First-principles data

monoclinic AuSe2 (space group P2/c)
functional: optB86b-vdW
ρ: 8.81 g/cm³
formation energy ΔE_cp relative to the most competing phases: 1 meV/atom
density of states at the Fermi level: 0.18 per eV per atom

tetragonal Cu2CdSiS4(001) (space group I-42m)
functional: r²SCAN+rVV10
γ_surf: 0.54 J m⁻²

pyrochlore Y2Mn2O7
functional: DFT-r2SCAN
maximum on-site magnetic moment: 2.58 μ_B
μ_0M: 0.58 T
energy change from FM to the most stable non-FM ordering: 1 meV per magnetic atom
measured: saturation moment per atom = 0.4818 μB (powder, 5 K, magnetization versus field)

triclinic Sc2NbO5 (space group P1)
functional: DFT-r2SCAN
mean atomic volume: 11.8 A^3/atom